We ran DFT-PBEsol on La4CoBiSb (Amm2) and found that its polycrystalline longitudinal sound velocity is 3.277 km/s, its polycrystalline shear wave velocity is 1.739 km/s and its Debye temperature from elastic wave velocities is 188.7 K.
When an In5P4Sb(100) slab (Imm2) (d_slab = 8.5 Å) is calculated with DFT (r2SCAN), the γ_surf is 0.61 J/m².
We ran DFT-PBEsol on GaSn2As (I-42d) and found that its bulk modulus K is 49 GPa.
We ran r²SCAN+D4 on an Ag2Cu7(001) slab (Immm) (d_slab = 12.5 Å) (remark: doubtful) and found that its electronic density of states near the Fermi level (within about 0.2 eV) is 0.332 states/eV per atom.
We ran hybrid DFT (HSE06) on the Zn_{V} defect in C15 TaV2 (Fd-3m) (1 out of 16) (remark: doubtful: it includes the strain energy of another functional's geometry) and found that its ΔE_sub is -0.04 eV.
When Zr4Fe2Pt2SbAs3 (C2) is calculated with DFT (r2SCAN), the electron effective mass is 0.50 m_0.
We ran WC on Co2WSi2 (Fmmm) and found that its electronic density of states near the Fermi level (within about 0.4 eV) is 0.757 states/eV per atom.
When an YO2(010) slab (C2/m) (d_slab = 7.4 Å) is calculated with DFT (r2SCAN), the IP is 4.35 eV.
We ran r²SCAN+D4 on the Al_{Zn} defect in ZnN6 (P1) (1 out of 4) (remark: doubtful: the cells may differ in a second way, such as a distortion that only some of them made, so their differences needn't come from the stated change) and found that its ΔE_sub is -0.53 eV.
When the Mo_{Nb} defect in CrTi2NbN4 (P2/m) (1 out of 4) is calculated with DFT-PBEsol, the electronic density of states near the Fermi level (within about 0.4 eV) is 0.505 states/eV per atom, the spin polarization ratio near the Fermi energy is 2.59 %, the total magnetization of the cell is 6.518 μ_B and the largest on-site spin moment is 1.677 μ_B.
When NbRuGe (P-6m2) is calculated with PET-MAD-S 1.6 (machine-learned potential), the volume is 15.4 Å^3/atom.
We ran HLE17 on a GaAlBAs3(010) slab (Cm) (d_slab = 7.5 Å) and found that its EA is 5.00 eV.
When a K2TiF5(100) slab (Immm) (d_slab = 8.0 Å) is calculated with DFT (r2SCAN), the γ_surf is 0.49 J/m².
We ran PET-OMat-S (machine-learned potential) on a neutral Ga vacancy (next to 2 Ni) in CaNiGa4 (Pmma) (24-atom cell, from the pure elements) and found that its energy of formation is 0.68 eV.
When Ti5Ir6Zn (Immm) is calculated with PET-OMat-S (machine-learned potential), the lowest optical-branch frequency at the BZ center (negative for an imaginary mode) is -25.68 cm^-1.
When PtGaGe (F-43m) is calculated with MACE-MPA-0 (machine-learned potential), the polycrystalline longitudinal sound velocity is 3.527 km/s, the polycrystalline shear wave velocity is 1.455 km/s and the Debye temperature from elastic wave velocities is 186.5 K.
When the Vac_{F}^{0} defect (next to 1 Ge) in Ge2VF8 (C2/m) (supercell size: 33 atoms) is calculated with HSE06+D3(BJ) (remark: doubtful), the calculated largest gap near EF is 1.446 eV.
We ran r²SCAN+D3(BJ)-ATM on a neutral Zn vacancy in Mg2CdZn2O5 (C2) (30-atom cell) and found that its total magnetization of the cell is 2 μ_B and its largest on-site spin moment is 0.385 μ_B.
We ran DFT-PBEsol on an iron(001) slab (Fm-3m) (d_slab = 10.2 Å) and found that its average distance from each atom to its closest neighbor is 2.399 Å, its distance between the top and bottom atomic planes of the slab is 9.122 Å and its minimum nearest-neighbour distance is 2.353 Å.
When Pt substituting for W in tetragonal WO3 (P4/ncc) (1 in 8) is calculated with hybrid DFT (HSE06), the total magnetization of the cell is 2 μ_B and the largest on-site spin moment is 0.916 μ_B.
We ran WC on the Se_{Cl} defect (2-fold site) in NbCl3I (C2/m) (1 out of 18) (remark: doubtful: it includes the strain energy of another functional's geometry) and found that its ΔE_sub is 1.63 eV.
We ran DFT-PBEsol on a neutral Hg vacancy in RbHg2F5 (Immm) (32-atom cell, from the pure elements) and found that its energy of formation is 4.04 eV.
When Ba5Ca (Amm2) is calculated with DFT (r2SCAN), the length of lattice vector a is 7.251 Å, the b-axis lattice constant is 4.384 Å, the cell parameter along the c axis is 23.16 Å, the density is 3.278 g/cm³, the average distance from each atom to its closest neighbor is 4.330 Å and the minimum nearest-neighbour distance is 4.300 Å.
We ran DFT-PBEsol on K2NiF4-type strontium orthostannate (I4/mmm) and found that its calculated electronic band gap is 2.80 eV. Experiment gives Sr2SnO4 (Cmce) an optical gap of 4.6 eV (roughly, at an unstated temperature, by optical absorption).